Within r²SCAN+rVV10, CaHPO3·H2O (P21/c) is found to have an atomic volume of 10.4 A^3/atom. In experiments on CaHPO3·H2O (P21/c), the volume is 10.77 Å³/atom (diffraction).
SrIrAuGa2 (P4/nmm) was studied in r²SCAN, where its plasma frequency equals 4.66 eV, its √⟨v_F²⟩ equals 5.96 ×10⁵ m/s, its resistivity–mean free path product (ρλ) equals 14.3 ×10⁻¹⁶ Ω m², its minimum plasma energy ħω_p equals 3.80 eV, its ωp,max equals 5.03 eV and its figure of merit ρλ along the optimal transport axis equals 12.0 ×10⁻¹⁶ Ω m².
TaNi4Rh (F-43m) was studied in r²SCAN, where its atomic volume equals 12.0 A^3/atom.
Within r²SCAN+rVV10, BaPd2Se4 (P21/m) is found to have a hole effective mass along [100] of 0.83 m_e, a hole mass along the b-axis of 1.1 m_e and a hole effective mass mh* normal to the (001) plane of 4.1 m_e.
Within r²SCAN, Ba2MgAu4Sn3 (P-4m2) is found to have a Mg quadrupolar coupling constant CQ (absolute value) of 6.28 MHz and a highest-frequency Mg NQR line of 1.89 MHz.
FeCoPt6 (P4/mmm) was studied in r²SCAN, where its ⟨V_Bader⟩(Fe) equals 9.4 Å³, its ⟨V_Bader⟩(Co) equals 9.8 Å³ and its ⟨V_Bader⟩(Pt) equals 16.2 Å³.
TaRuRh2 (P4/mmm) was studied in r²SCAN, where its modulus of rigidity equals 161 GPa, its Young modulus equals 407 GPa, its Poisson's ratio ν equals 0.27, its ρ_calc equals 14 g/cc, its bulk modulus (K) equals 291 GPa and its universal anisotropy index A^U equals 0.61.
Within r²SCAN, Y2NiAuC (P4/mmm) is found to have a spectral extent of optical hyperbolicity of 0.00 eV and an average imaginary part of the interband relative permittivity (800–2500 nm) of 21.
Within r²SCAN, Mg4RhAu (C2/m) is found to have a ⟨q_Bader⟩(Mg) of 1.47 e, a ⟨q_Bader⟩(Rh) of -3.27 e and a ⟨q_Bader⟩(Au) of -2.60 e.
Within r²SCAN+U, NaTlCu2F8 (I422) is found to have an atomic volume of 12.1 A^3/atom.
NaTlF2 (P4/nmm) was studied in r²SCAN with spin–orbit coupling, where its SOC-corrected r2SCAN band gap equals 3.25 eV.
TaNbIr2 (P4/mmm) was studied in r²SCAN (remark: metallic, and in good metals electrons carry most of the heat), where its ratio of bulk modulus to shear modulus equals 2.53, its longitudinal sound velocity vL equals 5.01 km/s, its transverse sound velocity equals 2.55 km/s, its average speed of sound equals 2.86 km/s, its Debye temperature equals 339 K and its glass limit of κ_lat equals 0.89 W/mK.
orthorhombic TNSe was studied in r²SCAN+rVV10, where its ε″ (interband, 3 eV) equals 9.4 and its ε″ (interband, 5 eV) equals 9.4.
Within r²SCAN+rVV10, FrYTe2 (R-3m) is found to have a principal EFG component Vzz at the Fr site of -28.5 ×10²¹ V/m², a η of the EFG at Fr of 0.00, a principal EFG component Vzz at the Y site of 0.41 ×10²¹ V/m², a η of the EFG at Y of 0.00, a principal EFG component Vzz at the Te site of -0.50 ×10²¹ V/m² and a η of the EFG at Te of 0.00.
Ba2Zn15In2 (R-3m) was studied in r²SCAN, where its D(EF) equals 0.20 per eV per atom.
Within r²SCAN, LiSrTa2O6F (Imma) is found to have a calculated bandgap of 4.21 eV.